- Ti₆Mn₆Fe₃Ga₂Si (P3̄m1): r2SCAN meta-GGA (remark: the magnetic order is undecided) net magnetic moment μ 0.33 μB per atom
- La₂NiInO₆ (P2₁/c): r2SCAN meta-GGA (remark: the magnetic order is undecided) net magnetic moment μ 0.10 μB per atom
- MnGeS₃ (P4̄): r2SCAN+rVV10 net magnetic moment μ 0.00 μB per atom
- CaLaCuMnO₆ (Pc): r2SCAN+rVV10 net magnetic moment μ 0.00 μB per atom
- YRuO4 (P21/c): r2SCAN meta-GGA net magnetic moment μ 0.00 μB per atom
- CuZrO₃ (P1̄): r2SCAN meta-GGA net magnetic moment μ 0.00 μB per atom
- ilmenite-type NiMnO₃ (R3̄): r2SCAN meta-GGA net magnetic moment μ 0.20 μB per atom; vs experimental value: saturation moment per atom 0.152 μB (0 K)
- Y₃NiHfN₅ (C2/m): r2SCAN meta-GGA net magnetic moment μ 0.00 μB per atom
- Ge₂WO₅ (C2): r2SCAN meta-GGA net magnetic moment μ 0.00 μB per atom
- Fe₅V₄O₁₅ (C2/c): r2SCAN+U net magnetic moment μ 0.00 μB per atom
- Ti₃N (P3̄1c): r2SCAN meta-GGA net magnetic moment μ 0.00 μB per atom
- Ti₂MoFe₆ (P3̄m1): r2SCAN meta-GGA net magnetic moment μ 1.15 μB per atom
- BaIrO3 (Pm-3m): r2SCAN meta-GGA net magnetic moment μ 0.00 μB per atom; vs experimental value: BaIrO3 (C2/m): net moment 0.006 μB/atom (a weak ferromagnet's, saturated only at 20 T, at 5 K)
- FeNi₂ (Cmmm): r2SCAN meta-GGA net magnetic moment μ 1.47 μB per atom; vs experimental value: FeNi2 (alloy, Fm-3m): saturation moment per atom 1.444 μB (2 K, SQUID)
- LaCF (C2/m): r2SCAN+rVV10 net magnetic moment μ 0.00 μB per atom
- CaLaNi4Pt6 (P6/mmm): r2SCAN meta-GGA net magnetic moment μ 0.00 μB per atom
- HoGaBr₆ (C2/m): r2SCAN+rVV10 (remark: 4f moments left out) net magnetic moment μ 0.00 μB per atom
- Zr₂Cr₃Si₅ (P4̄m2): r2SCAN meta-GGA net magnetic moment μ 0.00 μB per atom
- Ca2MgFeSi4O12 (C2): r2SCAN+U net magnetic moment μ 0.00 μB per atom
- LaBeSi2 (C2/m): r2SCAN meta-GGA net magnetic moment μ 0.00 μB per atom
- Pr2B4O8ICl (P-1): r2SCAN+rVV10 (remark: 4f moments left out) net magnetic moment μ 0.00 μB per atom
- Cu₃In₃Ga₂P₂S₆ (I4̄2m): r2SCAN+rVV10 net magnetic moment μ 0.00 μB per atom
- Al₂Ge (I4/mmm): r2SCAN meta-GGA net magnetic moment μ 0.00 μB per atom
- Rh₂PtSn (Pmmn): r2SCAN meta-GGA net magnetic moment μ 0.00 μB per atom